Formula & Symmetry & System & Method & Remark & Calculated electronic band gap [eV] & measured \\
\hline
ordered Cd0.25Hg0.25Zn0.5Se & P3m1 & +3% (0001) biaxial strain, out-of-plane dimension fixed & PBEsol & doubtful: the gap is so narrow that the bands may be crossed or inverted & 0.03 & - \\
ordered MoS1.5Te0.5 & P3m1 & - & B3LYP & - & 1.09 & - \\
AgCu5Sn2 & Pmm2 & +1.6% (001) biaxial strain, out-of-plane dimension fixed & LDA & - & 0.00 & - \\
MgO & Fm-3m & - & B3LYP & - & 6.66 & band gap = 7.8 eV \\
CaLaNi2S6 & Fm-3m & - & PBE & - & 0.00 & - \\
ordered HgS0.5Se0.5 & P3m1 & - & PBEsol0 & doubtful: the run may have ended in a false, metastable or unconverged electronic or spin state & 0.00 & - \\
Ir3O8Ti & P2/m & +1% strain applied along the [001] axis & r2SCAN & - & 0.00 & - \\
Cu3ScSe3 & R-3 & under an applied pressure of 10 GPa & HSEsol & - & 1.49 & - \\